{"compound": "Ru3Zn", "space_group": "P-6m2", "method": "DFT-r2SCAN", "V/N [Å³ per atom]": 13.6}
{"compound": "ordered In0.2Al0.8P0.8Sb0.2", "space_group": "R3m", "method": "DFT-r2SCAN", "V/N [Å³ per atom]": 23.2}
{"compound": "Pb4SnS4Se", "space_group": "R-3m", "system": "+1% biaxial strain in the (0001) plane", "method": "vdW-DF-cx", "V/N [Å³ per atom]": 26.2}
{"compound": "Cd3PbSe2Te2", "space_group": "Amm2", "method": "PET-MAD-S 1.6 (machine-learned potential)", "V/N [Å³ per atom]": 32.7}
{"compound": "Fe2Ge3Mn", "space_group": "Cmmm", "method": "PET-OMat-S (machine-learned potential)", "V/N [Å³ per atom]": 14.7}
{"compound": "Br4FLi5", "space_group": "R-3m", "method": "DFT-r2SCAN", "V/N [Å³ per atom]": 18.0}
{"compound": "HfIrLiSn", "space_group": "F-43m", "method": "AM05", "V/N [Å³ per atom]": 16.2}
{"compound": "Ta5Ru", "space_group": "C2/m", "system": "+3% uniaxial strain along [010]", "method": "DFT-r2SCAN", "V/N [Å³ per atom]": 17.3}
{"compound": "baddeleyite-type HfO2", "system": "at 2 GPa", "method": "DFT-PBEsol", "V/N [Å³ per atom]": 11.3, "experimental value": "HfO2 (P21/c) at ambient pressure: volume = 11.53 Å³/atom (diffraction)"}
{"compound": "KCdYF6", "space_group": "P312", "method": "DFT-HSE06", "V/N [Å³ per atom]": 19.0}
{"compound": "LuWO4", "space_group": "P2/c", "system": "at 10 GPa", "method": "BEEF-vdW", "V/N [Å³ per atom]": 11.6}
{"compound": "Al2B2La", "space_group": "P-3m1", "method": "vdW-DF-cx", "V/N [Å³ per atom]": 16.3}